Calculated properties

When HfSnSe4 (P-4m2) (at 1.5 GPa) is calculated with PET-OMat-S (machine-learned potential), the cell volume per atom is 25.0 A^3/atom.
When trigonal ordered In<sub>0.75</sub>Ga<sub>0.125</sub>Al<sub>0.125</sub>N (P3m1) (-4.5% [0001] uniaxial strain) is calculated with PET-OMat-S (machine-learned potential), the cell volume per atom is 14.4 A^3/atom.
When monoclinic ordered In<sub>0.75</sub>Al<sub>0.25</sub>N (Pm) is calculated with r²SCAN+D3(BJ), the cell volume per atom is 14.0 A^3/atom.
When Ta3Ru2Al3 (Pmm2) is calculated with DFT-PBE, the cell volume per atom is 15.9 A^3/atom.
We ran DFT-r2SCAN on NbRh (Pmma) (-2% uniaxial strain along [010]) and found that its cell volume per atom is 15.6 A^3/atom. As measured, unstrained NbRh (Pmma) has a volume of 15.25 Å³/atom (diffraction).
When trigonal HfW<sub>2</sub>Mo<sub>3</sub>N<sub>6</sub> (P-3m1) (pressure: 2 GPa) is calculated with PET-OMat-S (machine-learned potential), the cell volume per atom is 10.3 A^3/atom.
When tetragonal NbP (I4<sub>1</sub>md) is calculated with optB86b-vdW, the cell volume per atom is 16.0 A^3/atom.
When cubic NiSb (F-43m) is calculated with DFT-PBE, the cell volume per atom is 23.1 A^3/atom. Experiment gives NiSb (P63/mmc) a volume of 17.22 Å³/atom (diffraction).